First-principles data

Formula, Space group, Case, measured, Method, Remark, Result
ordered InTe0.5Se0.5, Pmn21, -, -, MACE-MPA-0 (machine-learned potential), -, polycrystalline shear modulus in the Voigt-Reuss-Hill approximation 9.76 GPa; Hill Young's modulus E_H 24.94 GPa; highest Γ-point phonon frequency of the simulation cell 194.4 cm-1; ΔE_mix vs. Pnnm InSe and Pnnm InTe 11.01 meV per atom; ν_VRH 0.277; polycrystalline longitudinal sound velocity 2.356 km/s
Cu5W, P6322, "(10-10)-oriented surface, thickness t = 11.7 Å", -, PET-OMat-S (machine-learned potential), -, specific surface energy 2.09 J/m^2
AsFe2I, P-6m2, "(11-20)-oriented surface, thickness t = 7.5 Å", -, PBEsol, -, nearest-neighbor distance averaged over all atoms 2.407 Å; height difference between the highest and lowest nuclei in the film 6.711 Å; minimum interatomic distance 2.287 Å
Cd2SeTe, Pmn21, "(100) surface, 6.7 Å film", -, r²SCAN, -, specific surface energy 0.28 J/m^2
ordered HfS1.8Se0.2, P3m1, "neutral selenium-on-sulfur antisite (SeS) (site 9 of 9), 45-atom cell, μ_i = μ_i(pure element)", -, rev-vdW-DF2, -, defect formation energy 0.60 eV
CaF2-type NiSi2, -, "cobalt at the nickel position (CoNi), 1-in-16 replacement", -, AM05, doubtful, average DOS within approximately ±0.4 eV of the Fermi level 0.309 states/eV per atom
Ba3SrZr4O12, Pm, -, -, PBE, -, ΔE_mix vs. Pnma SrZrO3 and Pnma BaZrO3 9.318 meV per atom
fcc Ni, -, "(110)-oriented surface, thickness t = 18.4 Å", "work function = 5.04 eV (fcc, single crystal, (110) face, photoemission)", PBEsol, -, work function φ 4.64 eV
AgMg14Sb, P-6m2, "neutral magnesium vacancy defect (VMg) (next to 2 Ag and 10 Mg), 32-atom cell, μ_i = μ_i(pure element)", -, r²SCAN, doubtful, defect formation energy 0.71 eV
Fe2CoNi, Pmma, "(100) surface, 3.5 Å film", -, PBEsol, -, specific surface energy 2.75 J/m^2
CN2Ti3, P-3m1, "(10-10)-oriented surface, thickness t = 10.5 Å", -, PBE, -, nearest-neighbor distance averaged over all atoms 2.024 Å; height difference between the highest and lowest nuclei in the film 9.240 Å; minimum interatomic distance 1.896 Å
δ-Al3Ni2, -, "(10-10)-oriented surface, thickness t = 7.0 Å", -, PBEsol, -, work function φ 4.48 eV
Co4Cu, Immm, -, -, MEAM (force field), without LO-TO splitting, highest Γ-point phonon frequency 273 cm-1
NbSi8Ti2V, Pmm2, -, -, PBE, -, ΔH_f -0.45 eV per atom
BNi2, I4/mcm, -, volume = 8.82 Å³/atom (diffraction), PBEsol, -, V/N 8.5 Å³ per atom
rutile TiO2, P42/mnm, "(110) surface, 16.2 Å film", "TiO2 (rutile, P42/mnm): mean surface energy = 2.2 J/m² (surface enthalpy)", Buckingham (force field), -, specific surface energy 1.79 J/m^2